Simulation summary

Formula; Symmetry; Case; expt.; Functional; Remark; Result
KAuO2; Pmmm; -; -; r²SCAN; -; ΔE_f -0.9 eV per atom
magnesium ditelluride; Pnnm; -; -; HSE; -; theoretical smallest direct band-gap energy E_g,dir 1.46 eV
Li2PrPb6; I4/mmm; -; -; r²SCAN; -; "calculated density 9.35 g/cm3; energy relative to competing phases 114 meV/atom; electronic density of states at the Fermi level N(E_F) 0.55 per eV per atom"
Rb3SrLa3Se7; R3m; -; -; r2SCAN+rVV10; -; atomic volume 33 A^3/atom
LiTh2Co3; P63/mmc; without spin polarization; -; r²SCAN; -; theoretical E_gap 0.0 eV
CaCl2; P-62m; -; -; DD-r2SCANH; -; smallest vertical gap relative to the band gap E_g, both from DD-r2SCANH 0.06 eV
Ta3Fe3B2C; P-62m; -; -; GGA-PBE; -; ΔE_f -0.5 eV per atom
TiFeSi; P-62m; no spin; TiFeSi (ordered Fe2P-type superstructure, orthorhombic, Ima2): density = 5.51 g/cm³ (X-ray density); GGA-PBE; -; "calculated density 5.61 g/cm3; crystal binding energy relative to isolated atoms 5.63 eV per atom; electronic density of states at the Fermi level N(E_F) 0.69 per eV per atom"
Mg2ZnN2; P3m1; -; -; HSE; -; theoretical E_gap 1.9 eV
Cs3NiCl5; P21/m; -; -; r2SCAN+U; -; "calculated density 3.67 g/cm3; energy relative to competing phases 25 meV/atom"
Sr2NiMnO6; R-3m; -; -; r²SCAN; the magnetic order is undecided; net spin moment 0.3 μ_B/atom
Ba3Ag2AuBi3; Cmcm; -; -; r²SCAN; -; ΔE_f -0.8 eV per atom
La2Fe2O3S2; I4/mmm; -; ordered moment = 3.3 μB (anti-Sr2MnO2Mn2Sb2 type, tetragonal, for Fe, 1.8 K, neutron powder diffraction); r²SCAN; -; "largest site-resolved magnetic moment 3.21 μ_B; magnetization 0.00 T; FM stabilisation energy against the most favourable competing order -28 meV per magnetic atom"
paraelectric lithium metaniobate; -; -; LiNbO3 (hexagonal, R3c): formation enthalpy = -1365.2 kJ/mol, or -2.8299 eV/atom (298 K); HSE; -; ΔE_f -2.6 eV per atom
Co2GeSe3; P21; -; -; r²SCAN; -; ΔE_f -0.2 eV per atom
LiRhZn2; Fm-3m; -; -; r²SCAN; -; "rigidity modulus 39 GPa; elastic modulus (E) 105 GPa"